DFT results

EuGe2-type calcium disilicide in P-3m1, trigonal, -2.25% biaxial strain in the (11-20) plane by r2SCAN (remark: doubtful) → strain energy 9.093 meV/atom
hexagonal ordered Ta0.2Nb0.8C in P-6m2, hexagonal by PET-OMat-S (machine-learned potential) → Hill shear modulus 85.88 GPa, VRH Young's modulus 232.9 GPa, elastic stiffness constant C11 417.3 GPa, elastic stiffness constant C12 176.7 GPa, elastic stiffness constant C13 171.2 GPa, elastic stiffness constant C33 572.1 GPa
Y2TaNbO8 in C2, -1.2% biaxial strain in the (010) plane by SevenNet-l3i5 (machine-learned potential) → cell volume per atom 13 Å^3/atom
tetragonal ordered Hf0.5Zr0.5O2 in P-4m2, tetragonal, +1.6% uniaxial strain along [110] by HSE06@PBE → theoretical bandgap 6.2 eV
TiW2 in Fmmm by rev-vdW-DF2 → cell volume per atom 16 Å^3/atom
tetragonal Ba2NbO6Ru in P4/mmm, tetragonal, at 7.5 GPa by r2SCAN → length of lattice vector a 4.022 Å, cell length c 7.962 Å, theoretical density 7.280 g/cm3, average nearest-neighbor distance 2.137 Å, average of the 6 shortest interatomic distances from the Ru site 2.019 Å
monoclinic Li2HfO3 (lithium hafnate) in C2/m, monoclinic, +3% biaxial strain in the (001) plane, other dimensions held by PET-OMAD-S (machine-learned potential) → strain energy 18.62 meV/atom, average of the two in-plane principal stresses (tension taken as positive) 8.737 GPa
tetragonal O6Pb2SbSc in P4/mmm, tetragonal, -2% uniaxial strain along [110] by optB88-vdW → me* 0.31 m0
tetragonal CFe4SnTi2 in P4/mmm, tetragonal, -1.2% biaxial strain in the (100) plane by PET-OMat-S (machine-learned potential) → strain energy 3.286 meV/atom, average of the two in-plane principal stresses (tension taken as positive) -3.798 GPa
tetragonal ordered CdS0.5Te0.5 in P-4m2, tetragonal by LDA → cell volume per atom 28 Å^3/atom
tetragonal CSi6Sn in P-42m, tetragonal, -1% biaxial strain in the (001) plane by SevenNet-l3i5 (machine-learned potential) → strain energy 1.347 meV/atom, average of the two in-plane principal stresses (tension taken as positive) -1.129 GPa
NaLiNb2O6 in R32 by PBE → formation energy -2.5 eV atom⁻¹
K2CaC2O6 in R-3m, +1.5% uniaxial strain along [1-100] by PBEsol → me* 1.09 m0
hexagonal AgSn in P-6m2, hexagonal, on the lattice of AgAl by PBEsol → density of electronic states g(E) within roughly 0.2 eV on either side of the Fermi level 0.332 states/eV per atom, avg. Fermi velocity vF 13.30 10⁵ m/s
orthorhombic CoNiSi2 in Pmn21, orthorhombic by PW91 → density of electronic states g(E) within roughly 0.2 eV on either side of the Fermi level 0.339 states/eV per atom
cubic MgO4Ti2 in Fd-3m, cubic, +1% biaxial strain in the (001) plane by r2SCAN → cell volume per atom 11 Å^3/atom
rhombohedral B2O7SrTi2 in R32, rhombohedral by r2SCAN → theoretical density 2.768 g/cm3, average nearest-neighbor distance 1.586 Å, length of lattice vector a 5.107 Å, cell length c 25.26 Å, average of the 4 shortest interatomic distances from the Ti site 1.925 Å
tetragonal Al7Si in P4/mmm, tetragonal by r2SCAN → formation energy 0.1 eV atom⁻¹
AsI3 in R-3 by rev-vdW-DF2 → cell volume per atom 37 Å^3/atom; vs experimental value: volume = 40.19 Å³/atom (diffraction)
tetragonal Al4AsPSb2 in I-4, tetragonal by MACE-MPA-0 (machine-learned potential) → Hill shear modulus 32.29 GPa, VRH Young's modulus 83.31 GPa, elastic stiffness constant C11 93.34 GPa, elastic stiffness constant C12 51.09 GPa, elastic stiffness constant C13 52.61 GPa, elastic stiffness constant C33 95.49 GPa
rhombohedral F4InNa in R-3m, rhombohedral by PET-MAD-S 1.6 (machine-learned potential) → cell volume per atom 13 Å^3/atom
monoclinic CoNi3Si4 in Pm, monoclinic, at 4 GPa by WC → density of electronic states g(E) within roughly 0.2 eV on either side of the Fermi level 0.287 states/eV per atom
trigonal Ga2In2Se3Te in P3m1, trigonal, -3% biaxial strain in the (0001) plane by PBE+D3(BJ) → strain energy 14.53 meV/atom, average of the two in-plane principal stresses (tension taken as positive) -2.821 GPa
tetragonal Co3Cu3Fe2 in P4mm, tetragonal by r2SCAN → density of electronic states g(E) within roughly 0.2 eV on either side of the Fermi level 0.478 states/eV per atom, spin polarization near the Fermi level -52.71 %, max. atomic spin moment ms 3.062 μB